Calculated properties

DFT (r2SCAN) predicts that cubic ordered Cs₀.₇₅K₀.₂₅Br in Im3̄m (remark: doubtful: it includes the strain energy of another functional's geometry) has an enthalpy of mixing ΔH_mix from the Pm3̄m end members KBr and CsBr of 20.73 meV per atom.
DFT (PBE) gives double perovskite Ba₂ZnMoO₆ a mean atomic volume of 13.7 Å³ per atom.
PBE+D3(BJ) gives monoclinic Hf₃Se₅Te in Cm an a-axis length of 14.01 Å, a unit-cell edge length b of 3.740 Å, a cell length c of 8.976 Å, a mass density of 7.778 g/cm^3, an average distance from each atom to its closest neighbor of 2.680 Å and a β (conventional cell) of 106.1 degrees.
PBE0 predicts that tetragonal SrTiO3 in I4/mcm has a computed largest energy gap near the Fermi level of 4.215 eV and a computed ε(lowest unoccupied) − ε(highest occupied) of 4.215 eV. Experimentally, it has a band gap of 3.26 eV (perovskite, single crystal, 3 K, optical absorption).
DFT (PBEsol) gives monoclinic Si₄Ge₃C in Pm an a-axis length of 6.152 Å, a unit-cell edge length b of 3.675 Å, a cell length c of 6.466 Å, a mass density of 3.887 g/cm^3, an average distance from each atom to its closest neighbor of 2.198 Å and a mean separation ⟨d⟩ between carbon and its 4 closest neighbors of 2.070 Å.
vdW-DF-C09 predicts that orthorhombic ordered Hf₀.₅Zr₀.₅Si₂(100) surface in Pmma (5.5 Å film) has an electronic DOS in a window of about ±0.2 eV centered on the Fermi energy of 0.476 states/eV per atom.
RPBE gives rutile VO₂(001) surface in P4₂/mnm (7.1 Å film) a vacuum work function of 4.74 eV. Measurements on VO2 (P21/c) find a work function of 4.81 eV.
DFT (r2SCAN) gives a Ga-for-Cd substitution (GaCd) (next to 4 S) in trigonal ordered CdS₀.₅Se₀.₅ in P3m1 (6.25% Ga) an a-axis length of 4.253 Å, a cell length c of 13.81 Å, an avg. dopant–NN distance (4 neighbors) of 2.390 Å and a ΔV/V (per-atom volumes) of -0.423 %.
DFT (PBE) gives triclinic LiAg₃Mg₂C₄O₁₂ in P1 an electron effective mass of 0.75 m₀.
WC predicts that tetragonal GaPO₄(100) surface in I4̄ (4.9 Å film) has an ionisation energy of 8.18 eV.
DFT (PBEsol) predicts that monoclinic ScCu₃In₂O₆(010) surface in C2/m (4.9 Å film) has a surface energy of 1.02 J/m^2.
DFT (PBEsol) predicts that monoclinic Si(110) surface in C2/m (6.5 Å film, hydrogen-capped) has a centre-to-centre vertical distance between the film's highest and lowest atoms other than hydrogen of 5.809 Å and a minimum interatomic distance excluding H atoms of 2.324 Å.
RPBE predicts that trigonal CoIr₂(0001) surface in P3̄m1 (19.1 Å film) (remark: doubtful: it includes the strain energy of another functional's geometry) has a surface energy of 1.61 J/m^2.
DFT (PBE) gives a P-for-O substitution (PO) in cubic Li₈S₃O in Pm3̄m (1 in 4) an a-axis length of 5.530 Å, an avg. dopant–NN distance (8 neighbors) of 2.506 Å and a ΔV/V (per-atom volumes) of 4.222 %.
r2SCAN+rVV10 predicts that Ge substituting for Ga in Cd2GaTaP4 in Pmm2 (1 in 4) has a total spin moment per cell of 1 μB and a largest local spin magnetic moment μ_spin of 0.159 μB.
PBEsol+U gives a neutral O vacancy (VO) (next to 2 Nb) in tetragonal Sr₂NbTiO₆ in P4/mmm (30-atom cell) an electronic DOS in a window of about ±0.4 eV centered on the Fermi energy of 0.280 states/eV per atom.
DFT (PBEsol) gives a neutral C vacancy (VC) (site 2 of 3) in orthorhombic ordered Ta₀.₇₅Nb₀.₂₅C in Pmmm (32-atom cell) a mean radial shift ⟨Δr⟩ of the defect's first neighbours (negative if inward) of 0.075 Å and a maximum change in position of a host atom of 0.082 Å.
DFT (PBE) gives a Hf-for-Ti substitution (HfTi) in monoclinic ordered Zr₀.₅Ti₀.₅Te₂ in P2/m (1 in 4) an electronic DOS in a window of about ±0.4 eV centered on the Fermi energy of 0.405 states/eV per atom.
DFT (r2SCAN) gives trigonal Co₂Ni(0001) surface in P3̄m1 (18.0 Å film) a computed E_g of 0.00 eV.
DFT-LDA predicts that the (11-20) surface of wurtzite AgBr in P63mc (13.1 Å film) has a computed E_g of 1.36 eV. As measured, bulk AgBr (Fm-3m) has a band gap of 2.71 eV (single crystal, indirect, cryogenic temperature).
DFT-LDA predicts that theta-Al₂O₃(100) surface (5.7 Å film) has a surface energy of 0.86 J/m^2. When Al2O3 (phase not stated) is measured, the mean surface energy is 0.905 J/m² (face).
r2SCAN+rVV10 predicts that trigonal Al₃BiAsSb(112̄0) surface in P3m1 (8.6 Å film) (remark: doubtful: it includes the strain energy of another functional's geometry) has a surface energy of 0.65 J/m^2.
DFT (PBE) gives cubic SnPb₃SeS₃ in Pm3̄m a mean atomic volume of 27.3 Å³ per atom.
DFT (PBEsol) gives a neutral Al-on-As antisite (next to 3 In and 3 Sc) in ScInAlAs3 in P3m1 (24-atom cell, from the pure elements) a ΔE_f of 2.01 eV.
optB88-vdW predicts that Zr3Au4Pb2 in P-62m has an electronic DOS in a window of about ±0.4 eV centered on the Fermi energy of 0.522 states/eV per atom.
DFT (PBEsol) predicts that a neutral C vacancy (next to 1 Hf and 5 Ta) in HfTaCN in P1 (24-atom cell) has an electronic DOS in a window of about ±0.4 eV centered on the Fermi energy of 0.337 states/eV per atom.
optB88-vdW gives monoclinic Mg₂GeSiN₄ in Pc an electron effective mass of 0.29 m₀.
hybrid DFT (HSE06) gives tetragonal Pb₂SnTiO₆(100) surface in I4/m (11.4 Å film) a computed E_g of 3.13 eV.
DFT (PBE) gives monoclinic ordered Ta₀.₅Nb₀.₅C(100) surface in C2/m (9.0 Å film) a computed E_g of 0.00 eV.
DFT (PBEsol) gives NaCl-type BaSe(001) surface (16.4 Å film) a surface energy of 0.33 J/m^2.
DFT-LDA predicts that rhombohedral PbZnSeTe in R3m (remark: doubtful: it includes the strain energy of another functional's geometry) has a formation energy from the elements of -0.22 eV per atom.
vdW-DF-cx predicts that a neutral Al vacancy (VAl) in rhombohedral InAlPAs in R3m (under -1.5% of biaxial strain in the (0001) plane (on the ordered crystal's own axes), 28-atom cell, from the pure elements) (remark: doubtful: it includes the strain energy of another functional's geometry) has a ΔE_f of 2.15 eV.